Task: estimate the RPBE result for the (001) face of intermetallic Ni3Pt4Sn [I4/mmm].
Answer: DFT-RPBE adsorption energy Ead of molecularly adsorbed H2 -0.09 eV

Q: What does r²SCAN give for the (011) face of intermetallic Ca2Cu2Ga [Immm]?
A: The E_vac − EF is 2.54 eV.

Q: What does r2SCAN+U give for indium chromium fluoride (In3CrF6) [Pmn21]?
A: The enthalpy of formation is -2.33 eV/atom.

Q: What does r2SCAN+DMFT at 600 K with a fixed double counting give for iron gallium silicide (Fe5Ga3Si2) [Cmcm] (double counting: fixed, kelvin: 600)?
A: The magnetic-ion share of the DMFT DOS at the gap edge where that share is smaller (0 if gapless or if a wide band sets the gap) is 0.00 %.

Task: estimate the r2SCAN+rVV10 result for strontium hafnium sulfide (Sr2HfS4) [Pbam].
Answer: modulus of rigidity 33 GPa and modulus of elasticity in tension 84 GPa

Q: What does r²SCAN give for trirutile Ta2VO6?
A: The Wulff shape elongation is 1.29, the flatness of the equilibrium crystal habit is 1, the surface area fraction of the dominant form on the equilibrium crystal shape is 49 %, the weighted surface energy of the Wulff shape is 1.35 J/m², the ΔEf (5 nm particle) is -2.845 eV/atom and the sphericity of the Wulff shape is 0.91.

Q: What does HSE give for CdZn4O5 [I-4m2]?
A: The HSE06 conduction-band complexity factor is 1, the HSE06 electron effective mass along the lightest direction is 0.24 m_0, the largest principal electron effective mass (HSE06) is 0.24 m_0, the minimum same-k energy spacing from the lowest conduction band to the next near the conduction band minimum in HSE06 is 2.02 eV, the assured electron Fermi-surface complexity factor Nv*K* at the HSE06 level is 1 and the assured HSE06 electron DOS effective mass is 0.23 m_0.

Task: estimate the RPA, on RPBE's structures result for the (10-10) face of intermetallic Hf3Pd2In3 [P-62m].
Answer: adsorption energy of CO in the random phase approximation -1.80 eV

Q: What does the study of a defect (r2SCAN, against HSE06's band edges) give for O vacancy in CaSn(BO3)2 [R-3]?
A: The defect formation energy (DFE) with EF at the center of the band gap, under defect-favoring growth conditions is 2.29 eV.

Experiment gives BaTiO3 (P4mm) a formation enthalpy of -1660 kJ/mol (298 K, Barin's thermochemical tables).
Task: estimate the HSEsol result for rhombohedral BaTiO3.
Answer: enthalpy of formation -3.35 eV/atom

Q: What does r2SCAN+rVV10 give for the (11-22) face of molybdenum phosphide (MoP) [P-6m2]?
A: The surface energy γ is 2.54 J/m².

In experiments on LaRe2Si2 (Imma), the volume is 18.08 Å³/atom (diffraction).
Task: estimate the r²SCAN result for LaRe2Si2 [Imma].
Answer: mean atomic volume 18.5 Å3/atom

Task: estimate the r²SCAN result for the (001) surface of Mg7Al22O40 [Cm] (remark: may be polar).
Answer: surface energy γ 2.85 J/m²

Q: What does r²SCAN give for intermetallic Hf6FeGa2 [P-62m]?
A: The B0 is 119 GPa.

Q: What does HSE give for intermetallic NaLi2Bi [Fm-3m]?
A: The computed Eg^dir is 1.13 eV and the bandgap calculated with spin–orbit coupling (SOC) is 0.21 eV.

Task: estimate the DD-r2SCANH with spin-orbit coupling result for scandium zirconium oxide (Sc2Zr5O13) [R3].
Answer: smallest vertical gap relative to the band gap Eg, both from DD-r2SCANH 0.11 eV